First-principles data

According to r2SCAN+rVV10, α-magnesium sesquicarbide has a volume per atom of 12 A^3/atom. At the PET-OMAD-S (machine-learned potential) level, hexagonal ZrHfB4 (space group P6/mmm) shows a volume per atom of 10 A^3/atom. Experiment gives unstrained ZrS (P4/nmm) a volume of 19.88 Å³/atom (diffraction). According to HSE03, ZrS (space group P4/nmm) (+1% biaxial strain in the (001) plane) has a volume per atom of 18 A^3/atom. According to r2SCAN, rhombohedral Sc2MgC (space group R-3m) has a volume per atom of 19 A^3/atom. According to AM05, tetragonal SnYSb2 (space group P4/mmm) has a volume per atom of 29 A^3/atom. At the BEEF-vdW level, SnGe2 (space group P-3m1) (-0.5% biaxial strain in the (0001) plane) shows a volume per atom of 28 A^3/atom. According to rVV10, orthorhombic HOF (space group P2_12_12_1) (at 3 GPa) has a volume per atom of 8 A^3/atom. At the HISS level, cubic RuV2Ti (space group F-43m) (at 6 GPa) shows a volume per atom of 13 A^3/atom. Experiment gives CoZr2 (I4/mcm) a volume of 18.62 Å³/atom (diffraction). According to HISS, tetragonal CoZr2 (space group I4/mcm) has a volume per atom of 18 A^3/atom. According to Stillinger-Weber (force field), Hg3SeTe2 (space group Imm2) has a volume per atom of 32 A^3/atom. According to r2SCAN, BaSrO4 (space group Cmmm) (+0.5% biaxial strain in the (100) plane) has a volume per atom of 15 A^3/atom. According to HSE06, tetragonal Pt4GeSi (space group P4mm) has a volume per atom of 15 A^3/atom. When unstrained CoTa2 (I4/mcm) is measured, the volume is 15.49 Å³/atom (diffraction). According to HSE06, tetragonal CoTa2 (space group I4/mcm) (-2% biaxial strain parallel to (001)) has a volume per atom of 15 A^3/atom. According to r2SCAN+SOC, orthorhombic In2RhY (space group Cmcm) (+1.6% biaxial strain parallel to (100)) has a volume per atom of 22 A^3/atom. According to LDA, tetragonal ZnIr2V (space group P4/mmm) has a volume per atom of 13 A^3/atom. As measured, VF5 (Pnma) at ambient pressure has a volume of 14.16 Å³/atom (diffraction). At the HSE06+D3(BJ) level, monoclinic vanadium pentafluoride (VF5) (space group Cc) (at 2 GPa) shows a volume per atom of 13 A^3/atom. At the r2SCAN level, Zr3Pt3GeSi2 (space group Imm2) shows a volume per atom of 19 A^3/atom. According to PBEsol, Ti4CuAg (space group Cmmm) has a volume per atom of 16 A^3/atom. At the PBEsol level, KAsF4 (space group C2) (-0.75% biaxial strain in the (001) plane) shows a volume per atom of 17 A^3/atom. According to PET-OMAD-S (machine-learned potential), tetragonal ditantalum silicide (Ta2Si) (space group I4/mcm) (-1.5% biaxial strain parallel to (001)) has a volume per atom of 16 A^3/atom. According to rev-vdW-DF2, tetragonal AuBa2 (space group I4/mmm) has a volume per atom of 41 A^3/atom. At the MACE-MPA-0 (machine-learned potential) level, ScIn3N4 (space group P-43m) shows a volume per atom of 16 A^3/atom. According to BEEF-vdW, monoclinic BiSbSe2Te (space group P2_1/m) (at 3 GPa) has a volume per atom of 29 A^3/atom. At the r2SCAN level, monoclinic AlInTe3 (space group Cc) shows a volume per atom of 35 A^3/atom.